Crystal; Space group; Case; experiment; Theory; Remark; Result
LiAgF2; R-3m; -3% uniaxial strain along [1-100]; -; PBE; -; "lowest optical phonon at the zone centre (negative if imaginary) 86.64 cm⁻¹; mean electronic relative permittivity 3.883; long-wavelength refractive index (mean over directions) 1.970"
MgCu2; Fd-3m; at 10 GPa; MgCu2 (Fd-3m) at ambient pressure: volume = 14.42 Å³/atom (diffraction); PBE; -; volume 13.4 Å³/atom
ω-tungsten diboride; -; (10-10) in-plane biaxial strain of -2.4%; unstrained WB2 (P63/mmc): volume = 8.91 Å³/atom (diffraction); PET-OMat-S (machine-learned potential); -; volume 8.9 Å³/atom
tetragonal rubidium potassium manganese fluoride (RbKMnF4); I4mm; -; -; PBEsol+U; -; "largest spin moment on one atom 4.532 μB; hole mass (harmonic mean over directions) 1.091 m_e"
CuPt-ordered Ga0.5Al0.5As; -; P = 3 GPa; -; PBEsol; -; volume 22.0 Å³/atom
Pb2Si2CGe3; Amm2; -; -; PET-OMat-S (machine-learned potential); without LO-TO splitting; highest zone-center phonon frequency 884 cm-1
tetragonal ordered HfSn0.5Si0.5O4; I-4m2; uniaxially strained by -1.2% along [110]; -; PBE; -; mean electron effective mass 0.54 m_e
W2Nb2S3Se5; Pm; -; -; optB88-vdW; -; computed band gap 0.00 eV